CuAu₃Ga₂Al₂Te₈ [P2] by AMSET without the carriers' screening of phonons (r²SCAN's bands fitted to HSE06's, with spin-orbit coupling) => polar optical phonon (POP) fraction of intrinsic hole scattering at 900 K 94 %, best-to-worst-axis S²σ ratio at 900 K from AMSET, at the hole concentration that maximises the best-axis S²σ 1.5, peak thermoelectric power factor (PF) for holes along the most favorable axis calculated with AMSET at 900 K 20.7 μW/(cm K²), hole conductivity σp from AMSET (10¹⁹ holes/cm³, 900 K) 45 S/cm, hole mobility at p = 10¹⁹ cm⁻³ and 900 K (AMSET) 28 cm²/(V s)
Si2As2O7 [Fdd2] by DFT-r2SCAN => atomic volume 16.3 Å³/atom
Ra₂PbTiO₆ [P4mm] by DFT-r2SCAN => net magnetic moment μ 0.00 μ_B/atom
AuSiAs [R-3], temperature: 600, bands: hse06, doping: 21 by Boltzmann transport at a constant relaxation time (r²SCAN's bands fitted to HSE06's, with spin-orbit coupling) => p-type Seebeck coefficient S (CRTA, p = 10²¹ cm⁻³, T = 600 K) 97 uV/K, inertial (conductivity) effective mass at 10²¹ holes/cm³ and 600 K 1.27 m_e, hole complexity factor at 600 K and p = 10²¹ cm⁻³ 1.6, maximum p-type power factor at 600 K (τ = 10 fs) 24.2 μW/(cm K²), p-type PF_max (best axis, 600 K, τ = 10 fs) 32.0 μW/(cm K²), best-to-worst-axis S²σ ratio at 600 K, at the hole concentration that maximizes the best-axis S²σ 1.6
Mg₂AlTaO₆ [R3], temperature: 300 by Boltzmann equation in PET-MAD, on a structure that the potential relaxed and DFT didn't => off-diagonal fraction κOD/κL at room temperature (phonon Boltzmann transport, MLFF) 4.38 %, MLIP-BTE ratio of four-phonon to total scattering for heat-conducting modes at room temperature 2.6 %, phonon mean free path at which the normalized cumulative κL reaches 0.5 (BTE with an MLFF, T = 300 K) 45.5 nm, κL along a at room temperature (MLIP, BTE) 8.82 W/mK, lattice thermal conductivity along the b axis at room temperature from the Boltzmann transport equation with a machine-learning potential 8.82 W/mK, κL,c(300 K) from MLIP + phonon BTE 7.80 W/mK
Bi₂SnS₄ [Pnma] by Meep, on r²SCAN with the gap of HSE06 => wire-grid PER at 365 nm 64.7 dB, 365 nm transmittance as a wire-grid polarizer 57 %
NaCuB₃Se [I4/mmm] by DFT-HSE06 => calculated minimum vertical gap between the valence and conduction bands 1.18 eV
Li₁₅MgCu₈Sn₈ [F-43m] by r²SCAN, for the best-conducting or the mean polarisation => Epl of the lowest plasmon mode (best-conducting or average polarization) 2.08 eV
TlSn₄ [R-3m], spin-orbit: if heavy by Eliashberg theory (on r²SCAN's linear response, with PBEsol's spin-orbit correction) => isotropic Eliashberg Tc (r2SCAN, SOC-corrected where applicable) 2.7 K, anisotropic Migdal–Eliashberg critical temperature Tc (r²SCAN, SOC-corrected where applicable) 2.8 K, r2SCAN electron-phonon coupling constant λ including any spin-orbit correction 0.89, Allen-Dynes logarithmic average frequency ωln (r2SCAN, any SOC correction included) 5.3 meV, γ (r2SCAN, with SOC correction if any) 9.55 mJ/(mol K²), intrinsic London penetration depth from r²SCAN, with any correction for spin-orbit coupling 81 nm
PtSe [P42/mmc] by DFT-HSE06 => formation energy -0.50 eV per atom
Ge₄Se₃S [R3m], temperature: 300 by Boltzmann equation in r²SCAN+rVV10 => r2SCAN BTE lattice thermal conductivity at room temperature, averaged over x, y and z 4.63 W/mK, smallest principal value of the lattice thermal conductivity tensor at room temperature from the Boltzmann transport equation with r²SCAN 0.58 W/mK, anisotropy factor κ_lat(max)/κ_lat(min) at room temperature from the BTE with the r2SCAN meta-GGA 11.56, mean phonon Γ/ω at room temperature (r2SCAN BTE) 2.02 %, relative coherence contribution to the lattice thermal conductivity at room temperature (BTE, r2SCAN) 2.69 %
Mg2C3 [Pnnm] by r²SCAN+rVV10 => compression modulus 98 GPa [experimental value: Mg2C3 (C2/m): bulk modulus 103 GPa (powder, X-ray diffraction in a diamond anvil cell)]
NiO₂ [Fd-3m] by r²SCANh => calculated minimum vertical gap between the valence and conduction bands 2.61 eV, mass per unit volume 5.10 g/cm^3, formation energy with respect to competing phases 148 meV/atom
Rb₄Cu₃MgF₁₂ [Im-3] by DFT-r2SCAN => mass per unit volume 4.72 g/cm^3, formation energy with respect to competing phases 15 meV/atom, atomisation energy per atom 4.00 eV per atom
Heusler Ni₂ZnGe by DFT-PBEsol => phonon-limited electrical resistivity at room temperature in the lowest-resistivity direction 17.57 μΩ cm, ratio of the resistivity along the least conductive direction to that along the most conductive 1.00, Ziman resistivity ρe-ph at T = 77 K 3.68 μΩ cm, phonon-limited TCR at room temperature 0.345 % per K, Drude relaxation time at room temperature 6.1 fs, plasma frequency (PBEsol) 6.78 eV
chalcopyrite GaAlN₂ by r²SCAN+rVV10 => compression modulus 206 GPa